| formula | symmetry | system | method | result | measured |
|---|---|---|---|---|---|
| rubidium palladium thallium arsenide RbPdTlAs$_2$ | #63 | temperature: 300 | Boltzmann equation in PET-OMAD, on a structure that the potential relaxed and DFT didn't | coherence fraction κ$_C$/κ$_L$ at 300 K (MLIP, BTE) 23 %; fractional four-phonon scattering rate Γ$_4$/Γ$_{tot}$ of heat-carrying phonons at 300 K from the Boltzmann transport equation (BTE) using an ML interatomic potential 25 %; Λ at κ$_{cum}$/κ$_L$ = 0.5 (MLP-based phonon BTE, 300 K) 5.6 nm | - |
| lithium aluminum arsenide Li$_3$AlAs$_2$ | #72 | - | HSE06 with spin-orbit coupling | calculated energy band gap 1.6 eV | - |
| Na4B2O5 | C2/c | - | r²SCAN | cell volume per atom 11 A^3/atom | volume 11.42 Å³/atom (diffraction) |
| CoCuAl intermetallic | #99 | - | r²SCAN | formation energy from the elements -0.3 eV atom⁻¹ | - |
| Heusler ScPd2In | Fm-3m | - | r²SCAN | cell volume per atom 17 A^3/atom | - |
| lutetium silver gold oxide Lu$_2$AgAuO$_4$ | #10 | - | HSE06 | calculated energy band gap 3.5 eV | - |
| hexagonal antiperovskite LiBa$_3$N | - | - | r²SCAN+rVV10 | formation energy from the elements -0.4 eV atom⁻¹ | - |
| silver niobium sulfide AgNbS$_2$ | #160 | - | r²SCAN | cell volume per atom 18 A^3/atom | - |